Simulation summary

Crystal  Space group  System  Theory  Result  measured
InSnCl$_3$  Pna2$_1$  -  HSEsol  theoretical E$_g$ (direct) 3.32 eV; theoretical band-gap energy (incl. SOC) 3.17 eV; density 3.52 g/cm³; formation energy with respect to competing phases 73 meV per atom  -
LaLuAl$_2$O$_6$  Imm2  -  r2SCAN  average volume per atom 10.5 Å3/atom  -
AsTeCl  P3m1  -  r2SCAN+D4  density 4.89 g/cm³  -
sulvanite-type Cu$_3$NbTe$_4$  -  -  r2SCAN+D4  magnetization M 0.00 μB/atom  -
CoNiBe$_2$  Fm$\bar{3}$m  -  PBEsol  PBEsol temperature derivative of pressure at constant volume and 300 K 5.68 MPa/K  -
gold(III) oxide (Au$_2$O$_3$)  Fdd2  -  r2SCAN  incompressibility 104 GPa  -
orthorhombic strontium digermanide  -  -  r2SCAN+rVV10  density 4.85 g/cm³; formation energy with respect to competing phases 25 meV per atom; energy of cohesion 3.92 eV/atom  -
Pt$_5$IrO$_8$  P$\bar{4}$m2  -  r2SCAN  density 12.31 g/cm³; formation energy with respect to competing phases 55 meV per atom; energy of cohesion 4.74 eV/atom; density of states at the Fermi level 0.62 per eV per atom  -
bismuth ferrite (BiFeO$_3$)  Pcca  -  r2SCAN+rVV10  average volume per atom 14.0 Å3/atom  BiFeO3 (R3c): volume 12.40 Å³/atom (10 K, diffraction)
LiAgCdO$_2$  C2/m  -  r2SCAN+rVV10  average volume per atom 12.7 Å3/atom  -
PbAl$_2$S$_4$  Cccm  -  r2SCAN+rVV10  E$_f$ -1.12 eV/atom  -
La(OH)$_3$·5H$_2$O  Cm  -  r2SCAN+rVV10  E$_f$ -1.38 eV/atom  -
CsMn$_4$As$_3$  P6$_3$/mmc  -  r2SCAN+rVV10  average volume per atom 23.4 Å3/atom  -
BiAsTe3  C2/m  -  r2SCAN+D4  magnetization M 0.00 μB/atom  -
AgMnTe$_2$  P4/mmm  -  r2SCAN+rVV10  density 7.15 g/cm³; energy of cohesion 3.18 eV/atom; density of states at the Fermi level 0.316 per eV per atom  -
ScTiBeSi$_2$  Cmcm  -  r2SCAN  incompressibility 123 GPa  -
Na$_4$BaP$_2$  R$\bar{3}$m  -  r2SCAN+rVV10  E$_f$ -0.67 eV/atom  -
Mn2Sb2O7  Fd-3m  -  r2SCAN  largest local moment 4.28 μB; J$_s$ 0.00 T; min(E$_{non}$-FM) − E$_{FM}$ -13 meV per magnetic atom  -
Ca2Cd3Zn  R-3m  -  r2SCAN  average volume per atom 23.7 Å3/atom  -
K$_3$Ag$_2$Au$_7$Se$_6$  C2/m  -  HSE06  magnetization M 0.00 μB/atom  -
KMnSbCl$_6$  P312  -  r2SCAN  average volume per atom 29.9 Å3/atom  -
LaV$_2$B$_6$  Immm  -  r2SCAN  magnetization M 0.00 μB/atom  -
manganese silicon nitride (MnSiN$_2$)  Pna2$_1$  transition: Néel  r2SCAN linear response  T_N^MFA (linear response) 892 K; Curie-Weiss temperature from linear response -1094 K; energy width of the spin-wave dispersion from a linear-response (LR) calculation 99 meV; magnon velocity v$_m$ calculated by the linear-response method 32.6 km s⁻¹  -
CsLiBr2  P4/nmm  -  r2SCAN+rVV10  density 3.85 g/cm³; formation energy with respect to competing phases 1 meV per atom; energy of cohesion 3.24 eV/atom  -